## monoclinic Cu$_2$VTeS$_3$ [Cm], +0.75% (001) biaxial strain
mBEEF results
density of states within about 0.2 eV of the Fermi level: 0.542 states/eV per atom

## rhombohedral Sr$_2$BN$_2$Br [R-3m]
DFT (r2SCAN) results
remark: without LO-TO splitting
highest zone-center phonon: 1752 cm-1

## rhombohedral BiFeO3 [R3c], -1.5% uniaxial strain along [0001], other dimensions held
hybrid DFT (HSE06) results
remark: without LO-TO splitting
highest zone-center phonon: 679 cm-1
measured: unstrained BiFeO3 (rhombohedral R3c): highest zone-centre phonon = 525 cm⁻¹ (bulk sample, E mode, Raman spectroscopy)

## VPt3 [Pm-3m]
optB86b-vdW+SOC results
theoretical band gap: 0.0 eV

## tetragonal IrNi [P4/mmm]
N12 results
volume: 12 Å³/atom

## rhombohedral HfSeH$_2$ [R3m]
DFT (r2SCAN) results
remark: without LO-TO splitting
highest zone-center phonon: 1396 cm-1

## In3Al4P6As [R3m]
RS-DDH results
theoretical smallest direct gap: 2.189 eV

## tetragonal MgLi$_2$SiTe$_4$ [I-42m], under uniaxial strain of -1% in the [100] direction
DFT (PBEsol) results
theoretical band gap: 1.5 eV

## hexagonal SrCdSi [P6$_3$/mmc]
PET-OMat-S (machine-learned potential) results
formation energy: -0.3 eV/atom

## trigonal ZrPt$_2$S$_2$Se$_4$ [P3m1]
vdW-DF results
theoretical band gap: 0.2 eV

## tetragonal Na$_2$CdSnO$_4$ [I-4]
MACE-MPA-0 (machine-learned potential) results
shear modulus (Hill average): 17.03 GPa
Young's modulus (Hill average): 46.03 GPa
elastic constant C11: 76.29 GPa
elastic constant C12: 41.73 GPa
elastic constant C13: 48.10 GPa
elastic constant C33: 50.69 GPa

## cubic MnCu$_2$Al [Fm-3m], same cell size and shape as MnNi$_2$Al
DFT (LDA) results
lowest optical phonon at the zone centre (negative if imaginary): 186.6 cm⁻¹

## tetragonal Y$_2$LuAlO [P4/mmm], P = 10 GPa
DFT (r2SCAN) results
change in volume: -8.838 %

## trigonal ZrGeC$_2$ [P3m1]
DFT (r2SCAN) results
formation energy: 0.1 eV/atom

## rhombohedral ordered Mg$_{0.4}$Cd$_{0.6}$S$_{0.6}$Se$_{0.4}$ [R3m], +3% (0001) biaxial strain
PET-MAD-S 1.6+D3(BJ) (machine-learned potential) results
remark: without LO-TO splitting
highest zone-center phonon: 367 cm-1

## orthorhombic Cd$_2$HgS$_3$ [Cmc2$_1$]
DFT (r2SCAN) results
volume: 26 Å³/atom

## thortveitite-type scandium digermanate, +1.5% (100) biaxial strain
DSH+SOC results
theoretical smallest direct gap: 7.928 eV

## rhombohedral Ca$_2$Mg$_3$Au [R-3m]
SevenNet-l3i5 (machine-learned potential) results
bulk modulus: 37 GPa

## triclinic ordered AlTe$_{0.25}$Se$_{0.75}$At [P1]
r2SCAN+D3(BJ) results
formation energy: -0.8 eV/atom

## trigonal Ca$_2$MgSe$_3$ [P-3m1]
DFT (PBEsol) results
electron effective mass: 0.40 m_e

## monoclinic Ba$_4$FeCoO$_6$ [C2/m]
HISS results
magnetic moment: 0.4 μB/atom

## monoclinic SrMgO$_4$ [C2]
DFT (r2SCAN) results
lattice constant a: 6.529 Å
lattice constant b: 3.782 Å
lattice constant c: 6.671 Å
density: 3.979 g/cm³
mean distance to the nearest neighbour: 1.762 Å
β of the conventional cell: 116.9 °

## cubic antiperovskite Ca$_3$GeO [Pm-3m]
SevenNet-l3i5 (machine-learned potential) results
volume: 21 Å³/atom
measured: volume = 21.14 Å³/atom (diffraction)

## hexagonal MgZn$_2$S$_3$ [P6$_3$mc]
hybrid DFT (HSE06) results
theoretical band gap: 3.6 eV

## rhombohedral GeSc$_2$Te$_4$ [R-3m], +1.5% biaxial strain in (0001), no Poisson relaxation
rVV10 results
remark: without LO-TO splitting
highest zone-center phonon: 223 cm-1

## orthorhombic ordered Ca$_2$Al$_{0.5}$Ga$_{1.5}$O$_5$ [Fmm2]
hybrid DFT (HSE06) results
density: 4.245 g/cm³
mean distance to the nearest neighbour: 1.945 Å
lattice constant a: 7.902 Å
lattice constant b: 14.37 Å
lattice constant c: 7.667 Å
mean distance from Al to its 4 nearest neighbours: 1.780 Å

## tetragonal Sr$_4$Sb$_2$O [I4mm]
DFT (PBEsol) results
remark: doubtful
static dielectric constant: 23

## Pb3Sn3Se2S4 [P1]
r2SCAN+rVV10 results
hole mass (harmonic mean over directions): 0.422 m_e
highest zone-centre vibration of the computed cell: 228.8 cm⁻¹
energy of mixing from PbSnSe2 and PbSnS2 in the R3m structure: 3.800 meV/atom

## CuGaSe2 [P3m1]
DFT (r2SCAN) results
density of states within about 0.2 eV of the Fermi level: 0.135 states/eV per atom

## tetragonal CuAgCdSiTe$_4$ [I-4]
DFT (PBEsol) results
volume: 29 Å³/atom

## CaIrO3-type magnesium metagermanate
PBE0-1/3 results
theoretical band gap: 6.3 eV
measured: MgGeO3 (Pbca): optical gap = 5.68 eV (polycrystal, 295 K, diffuse reflectance)

## WMo2Cr [F-43m], -1.5% biaxial strain in the (001) plane
LAK results
volume: 15 Å³/atom